First-principles data

gamma-molybdenum monocarbide (+1% uniaxial strain along [0001]) was studied in GGA-PBE, where its cell volume per atom equals 10 Å³ per atom.

hexagonal close-packed iridium was studied in GGA-PBE, where its cell volume per atom equals 15 Å³ per atom. Experimentally, Ir (Fm-3m) has a volume of 14.15 Å³/atom (diffraction).

CuMnO2 (P-1) (at 4.5 GPa) was studied in GGA-PBE, where its maximum site-projected spin moment equals 3.510 μ_B. When CuMnO2 (triclinic, magnetically ordered, P-1) at ambient pressure is measured, the ordered moment is 3.05 μB (powder, for Mn, earlier neutron diffraction).

BaO₆RuSnSr (I4̄, #82) was studied in GGA-PBEsol, where its DOS near E$_F$ (about ±0.2 eV) equals 0.438 states/eV per atom, its spin polarization around the Fermi energy equals -98.11 % and its maximum site-projected spin moment equals 1.372 μ_B.

Within rev-vdW-DF2, SbAlO3 (P4mm) is found to have a m$_e$* of 0.33 m_0.

TaTiVC$_3$ (I4mm, tetragonal) (-1.6% biaxial strain in the (001) plane) was studied in GGA-PBEsol, where its cell volume per atom equals 10 Å³ per atom.

ordered W$_{0.5}$Mo$_{0.5}$S$_{0.25}$Te$_{1.75}$ (Pm, monoclinic) (-1% uniaxial strain along [100]) was studied in rev-vdW-DF2, where its computed smallest direct gap equals 0.785 eV.

Within GGA-PBEsol, Au$_3$Co$_2$Fe$_2$ (I4mm, tetragonal) is found to have a DOS near E$_F$ (about ±0.2 eV) of 1.014 states/eV per atom, a spin polarization around the Fermi energy of -69.13 % and a maximum site-projected spin moment of 2.870 μ_B.